Computed values

Calculations on Li4SeS2 in P4mm with r²SCAN yield a volume of 19.4 Å³ per atom.
Calculations on LaAuSn in F-43m with r2SCAN+rVV10 yield a volume of 27.8 Å³ per atom.
With r²SCAN, we obtain for Cs2SnI3Cl3 in R3m an energy of formation of -1.41 eV per atom.
With HSE06, we obtain for LuPO4 in P4/nbm a computed band gap of 6.40 eV. Experimentally, LuPO4 (I41/amd) has an optical gap of 8.6 eV (host exciton creation energy).
Calculations on La2CuSbS5 in Ima2 with HSE06 yield a computed band gap of 2.36 eV. When it is measured, the band gap is 2.06 eV.
Calculations on Rb3Sb7 in P6_3 with r²SCAN yield an energy of formation of -0.36 eV per atom.
Calculations on LiBeSb in P6_3mc with HSE06 yield a computed least direct gap of 1.75 eV.
With r2SCAN+U fit to orders, we obtain for KNiF4 in Cmcm (transition: Néel) a Curie-Weiss temperature by the fit to orders of -76 K, a magnon bandwidth by the fit to orders of 186 meV and a magnon speed by the fit to orders of 55.8 km/s.
With r²SCAN, we obtain for MgRhF6 in R-3 a bulk modulus of 34 GPa.
Calculations on Ir3O7 in Immm with r²SCAN yield an energy of formation of -0.76 eV per atom.
With r2SCAN+U, we obtain for Li3Ni2CoO6 in C2/m a volume of 8.4 Å³ per atom.
Calculations on LiZnAl3P4 in Fmm2 with r2SCANh yield a computed band gap of 2.21 eV.
Calculations on LiAgFeF6 in C2/c with r²SCAN yield a density of 4.35 g/cm³, an energy above competing phases of 5 meV/atom and a cohesive energy of 3.91 eV/atom.
Calculations on CdS2O7 in P21/c with r2SCANh yield an energy of formation of -1.42 eV per atom.
With r2SCAN+U, we obtain for BaCo2O3(CO3) in P1 an energy of formation of -1.79 eV per atom.
Calculations on Ba14Mn15GeO35 in F23 with r2SCAN+U yield a volume of 16.8 Å³ per atom.
With PBE, we obtain for PbSiF6 in R-3m a volume of 12.8 Å³ per atom.
With r2SCAN+rVV10, we obtain for CaSnSe2 in R-3m an energy of formation of -1.33 eV per atom.
Calculations on Ag2PbSnI6 in R3 with r2SCAN+rVV10 yield a net moment of 0.00 μB per atom.
With the Hubbard-I limit (on PBEsol, with multiplets scaled to measurement), we obtain for GdRh2GeSi in I4mm a f ion's valence in the Hubbard-I limit of 3 and an energy to bring an electron from the filled bands into the f shell, in the Hubbard-I limit of 4.7 eV.
With G₀W₀@r2SCAN, we obtain for AlGe2O5(OH) in Pnma (gap: G0W0, wavelength: 589, thickness: 500) a computed band gap by G0W0 to which the spectrum is moved of 5.42 eV.
Calculations on Ta7Os2Sn in R-3m with r²SCAN yield a net moment of 0.00 μB per atom.
Calculations on BaSi2S5 in C2 with r2SCAN+rVV10 yield a volume of 23.6 Å³ per atom.
Calculations on BaMg2(PO4)2 in P-3 with r²SCAN yield a density of 3.13 g/cm³, an energy above competing phases of 14 meV/atom and a cohesive energy of 5.63 eV/atom.